Calculated properties

| compound | symmetry | system | method | remark | result | expt. |
|---|---|---|---|---|---|---|
| rock-salt LiCl | - | -1% (001) biaxial strain | DFT (PBEsol) | - | computed min. direct gap 6.399 eV | unstrained LiCl (Fm-3m): band gap 9.5 eV (approximate, exciton absorption not clearly separated, optical absorption) |
| rock-salt KBr | - | - | r2SCAN meta-GGA | - | volume 36 Å³ per atom | volume 35.94 Å³/atom (diffraction) |
| MnV2O6 | No. 12 | at p = 8 GPa | DFT (PBE) | - | volume 11 Å³ per atom | - |
| Cs6OCl4 | No. 167 | - | HSE06@PBE | - | computed min. direct gap 3.677 eV | - |
| Pt4B3 | No. 15 | - | PET-OMat-S (machine-learned potential) | - | compression modulus 204 GPa | - |
| Hf5ZrN6 | P2/m | +1% biaxial strain in the (001) plane | DFT (PBEsol) | - | computed VBM–CBM gap 0.0 eV | - |
| SmCo4C4 | P42/nmc | - | DFT (PBE) | - | ΔHf 0.2 eV atom⁻¹ | - |
| westerveldite (FeAs) | - | +2.4% equibiaxial strain in (010), other strain components zero | r2SCAN meta-GGA | - | magnetic moment per atom 0.0 μB per atom | - |
| Bi2TeSe | No. 156 | -1.5% [1-100] uniaxial strain | DFT-LDA | doubtful: the gap is so narrow that the bands may be crossed or inverted | computed VBM–CBM gap 0.1 eV | - |
| GdY | No. 166 | - | PET-OMat-S (machine-learned potential) | not the ground state | elastic tensor component C44 13.51 GPa; Voigt-Reuss-Hill Poisson ratio ν_VRH 0.297; polycrystalline longitudinal elastic wave velocity vl 2.951 km/s; polycrystalline transverse sound velocity 1.587 km/s; Debye temperature from elastic wave velocities 165.1 K | - |
| SrSnPb2 | No. 123 | - | PET-MAD-S 1.6 (machine-learned potential) | - | volume 31 Å³ per atom | - |
| ScInAl2Se6 | No. 146 | - | DFT (PBEsol) | - | Debye temperature from elastic wave velocities 288.5 K | - |
| Cr2PAs | Pmn21 | +2% uniaxial strain along [010] | DFT-LDA | - | density of states within about 0.2 eV of the Fermi energy 0.963 states/eV per atom; spin polarization near EF 37.64 %; maximum atom-resolved spin moment 1.000 μB | - |
| Pb2TiZrO6 | P4/mmm | on the lattice of Pb2HfZrO6 | HSE06 hybrid DFT | - | computed min. direct gap 3.358 eV | - |
| W2CoSi | No. 216 | - | r2SCAN meta-GGA | doubtful: it includes the strain energy of another functional's geometry | ΔHf 0.1 eV atom⁻¹ | - |
| HgFe2S4 | No. 227 | - | r2SCAN meta-GGA | - | computed VBM–CBM gap 0.0 eV | - |
| InAlO3 | No. 167 | - | r2SCAN meta-GGA | without LO-TO splitting | top zone-centre optical mode 724 1/cm | - |
| InAl5P6 | Pmm2 | - | GW (G0W0 from PBE) | - | computed min. direct gap 2.057 eV | - |
| CdNi2O4 | No. 227 | +1.5% equibiaxial strain in (110), other strain components zero | DFT (PBEsol) | - | magnetic moment per atom 0.3 μB per atom | - |
| Ti3Nb2C2N3 | No. 160 | +2.25% (0001) biaxial strain | DFT (PBE) | - | (0001) out-of-plane strain -1.661 % | - |
| WGeSi2O8 | Pmmm | - | optB86b-vdW | - | computed VBM–CBM gap 0.0 eV | - |
| M'-type YTaO4 | - | initial space group Pc | DFT (PBE) | doubtful: it includes the strain energy of another functional's geometry | ΔHf -3.3 eV atom⁻¹ | formation enthalpy -2067 kJ/mol, or -3.571 eV/atom (M' monoclinic, powder, 298 K, oxide melt solution calorimetry with literature oxide enthalpies) |
| TaNbS2Se2 | - | sheet | AM05 | - | density of states within about 0.2 eV of the Fermi energy 0.520 states/eV per atom | - |
| Li2F | No. 164 | -1.6% [11-20] uniaxial strain | DFT (PBE) | - | computed VBM–CBM gap 0.0 eV | - |